Computed values

rVV10 gives Sb2STeSe (P2/m, monoclinic) a lowest q = 0 optical phonon frequency ν_opt (minus sign if imaginary) of 42.68 cm-1.
HSE06 hybrid DFT gives Zn5SSe4 (I-4m2, tetragonal) a calculated VBM–CBM gap of 2.6 eV. In experiments on ZnS0.2Se0.8 (P63mc), the band gap is 2.84 eV (nanostructure, UV-vis absorption edge).
r2SCAN meta-GGA predicts that Cs2GeCl2I2 (I4/mmm, tetragonal) (cell parameters taken from Cs2SnCl2I2) (remark: doubtful: two programs disagree under PBEsol) has an average electronic part of the relative permittivity of 3.756 and a n_avg (long-wavelength limit, mean over directions) of 1.938.
r2SCAN meta-GGA predicts that CrNi5 (P4/mmm) has a V/N of 11 Å³/atom.
HSE06 hybrid DFT predicts that La2CuGe (Fm-3m, cubic) (remark: without LO-TO splitting) has an ω_max(Γ) of 132 cm-1.
DFT (PBEsol) predicts that TbSBr (P4/nmm) has a total magnetic moment per atom of 2.0 μB per atom.
rVV10 gives Sc2OS2 (Cmc21, orthorhombic) a hole effective mass (harmonic mean over directions) of 0.817 m_e, a VRH shear modulus G of 43.70 GPa, a Young's modulus E in the Hill approximation of 114.6 GPa, a ν_VRH of 0.312 and a longitudinal wave speed cL in a polycrystal of 6.876 km s⁻¹.
r2SCAN meta-GGA predicts that Zn3Al (Cmmm) has a cell parameter a of 5.417 Å, a b-axis length of 7.704 Å, a c of 2.848 Å, a crystal density of 6.236 g/cm³ and an average distance from each atom to its closest neighbor of 2.708 Å.
DFT (PBEsol) gives NaTe (C2/m, monoclinic) a V/N of 30 Å³/atom.
mBEEF predicts that Ca2MgY (P4mm) has a DOS within ~0.2 eV of EF of 1.223 states/eV per atom and a ⟨vF⟩ of 2.400 10⁵ m/s.
r2SCAN meta-GGA gives WIr7 (Fm-3m, cubic) a heat of formation of -0.1 eV/atom.
PET-OMat-S (machine-learned potential) gives In3Ga2Tl2P7 (R3m, rhombohedral) a VRH shear modulus G of 31.50 GPa, a Young's modulus E in the Hill approximation of 79.87 GPa, an elastic constant C11 of 103.7 GPa, an elastic constant C12 of 36.01 GPa, an elastic constant C13 of 29.26 GPa and an elastic constant C33 of 119.9 GPa.